Computed values

HSE06 run on half-Heusler LiCaP finished: computed min. direct gap = 2.92 eV
optB86b-vdW run on rhombohedral LuOCl (lutetium oxide chloride) [R3̄m, No. 166] finished: atomic volume = 18.3 Å^3/atom
r2SCAN run on tetragonal Th₂SnN₂Br [I4/mmm, No. 139] finished: bulk elastic modulus = 65 GPa
r2SCAN+rVV10 run on CsRbMn2H6 [Fm-3m] finished: computed min. direct gap = 1.55 eV
PBE run on hexagonal CaSO₄ (anhydrous calcium sulfate) [P6₂22, No. 180] finished: atomic volume = 15.3 Å^3/atom; vs lab value: volume 14.72 Å³/atom (diffraction)
r2SCAN+U run on monoclinic TlCo₃O₆ [C2/m, No. 12] finished: atomic volume = 11.1 Å^3/atom
r2SCAN+rVV10 run on tetragonal RaCuSi₂O₆ [P4/mmm, No. 123] finished: formation enthalpy = -2.70 eV per atom
r2SCAN run on hexagonal GdZnGe [P6₃/mmc, No. 194] finished: max. atomic moment = 7.12 μB, μ_0M_s = 0.00 T, absolute value of the spin polarization at E_F = 0.0 %, energy change from FM to the most stable non-FM ordering = -8 meV per magnetic atom
r2SCAN run on hexagonal Au₇P₁₀I [P6̄2m, No. 189] finished: atomic volume = 21.0 Å^3/atom; vs lab value: volume 20.36 Å³/atom (diffraction)
r2SCAN run on orthorhombic LiRhSi [Pnma, No. 62], spin-restricted finished: atomic volume = 13.4 Å^3/atom
r2SCAN run on hexagonal HfZrTi₄ [P6/mmm, No. 191] (remark: the magnetic order is undecided) finished: max. atomic moment = 0.69 μB, μ_0M_s = 0.07 T, absolute value of the spin polarization at E_F = 0.0 %
r2SCAN+rVV10 run on monoclinic Y(OH)₃ (yttrium trihydroxide) [P2₁, No. 4] finished: volumetric mass density = 3.92 g/cc, E_coh = 4.96 eV per atom; vs lab value: Y(OH)3 (hexagonal, P63/m): density 3.81 g/cm³
r2SCAN run on orthorhombic YCuAl [Cmcm, No. 63] finished: volumetric mass density = 5.41 g/cc, decomposition energy (negative if stable) = 79 meV per atom, E_coh = 4.28 eV per atom, N(E_F) = 0.59 per eV per atom
r2SCAN+U run on tetragonal MnO₂ (manganese(IV) oxide) [I4/m, No. 87] finished: atomic volume = 11.3 Å^3/atom; vs lab value: volume 11.43 Å³/atom (diffraction)
PBE run on monoclinic Cs₂ZnSn₄ [C2, No. 5] finished: magnetic moment per atom = 0.00 μB per atom
r2SCAN+rVV10 run on trigonal La₂TeI₂ [P3̄m1, No. 164] finished: E_exf per unit area = 12.5 meV/Å^2
HSE06 run on triclinic Hf(TeO₃)F₂ [P1̄, No. 2] finished: computed min. direct gap = 5.50 eV
r2SCAN+rVV10 run on EuBiO3 [P4/nmm] finished: atomic volume = 16.0 Å^3/atom
r2SCAN run on hexagonal YPtP [P6₃/mmc, No. 194] finished: volumetric mass density = 9.19 g/cc, E_coh = 5.91 eV per atom, N(E_F) = 0.308 per eV per atom
r2SCAN run on monoclinic SbTe₂ [C2/m, No. 12] finished: volumetric mass density = 5.97 g/cc, decomposition energy (negative if stable) = 36 meV per atom, E_coh = 2.43 eV per atom
PBE run on A15 Zr₃Pb finished: volumetric mass density = 8.66 g/cc, decomposition energy (negative if stable) = 3 meV per atom, E_coh = 5.55 eV per atom, N(E_F) = 1.69 per eV per atom
r2SCAN run on cubic CoAl₂O₄ (cobalt(II) aluminate) [Fd3̄m, No. 227] finished: atomic volume = 9.5 Å^3/atom
r2SCAN run on cubic Sc₂NiRh(110) surface [Fm3̄m, No. 225], spin-restricted finished: surface energy γ = 1.52 J/m²
r2SCAN run on tetragonal K₅AuSn₄ [I4̄, No. 82] finished: formation enthalpy = -0.33 eV per atom
DD-r2SCANH with spin-orbit coupling run on tetragonal ordered In₀.₇₅Ga₀.₂₅P [I4̄2m, No. 121] finished: DD-r2SCANH minimum direct gap minus fundamental gap = 0.00 eV
HSE06 run on BeSiP2 [I-42d] finished: magnetic moment per atom = 0.00 μB per atom
r2SCAN+rVV10 run on tetragonal ThMnSbN [P4/nmm, No. 129] finished: magnetic moment per atom = 0.00 μB per atom
r2SCAN run on cubic Lu₃InB [Pm3̄m, No. 221] finished: formation enthalpy = -0.41 eV per atom
r2SCAN run on La2InGa2 [Pbam] finished: atomic volume = 26.7 Å^3/atom
r2SCAN run on tetragonal YCrP [P4/nmm, No. 129] finished: max. atomic moment = 3.23 μB, μ_0M_s = 0.00 T, absolute value of the spin polarization at E_F = 0.0 %, energy change from FM to the most stable non-FM ordering = -403.9 meV per magnetic atom
PBEsol+DMFT at 600 K with a fixed double counting run on VNiP [Pnma], double counting: fixed, kelvin: 600 finished: share of the density of states projected onto magnetic ions at the poorer gap edge in dynamical mean-field theory (0 if there is no gap or a wide band sets it) = 0.0 %
PBEsol run on LiEu2SbO6 [R3] finished: Hubbard-I promotion energy of an f electron into empty conduction states = 8.6 eV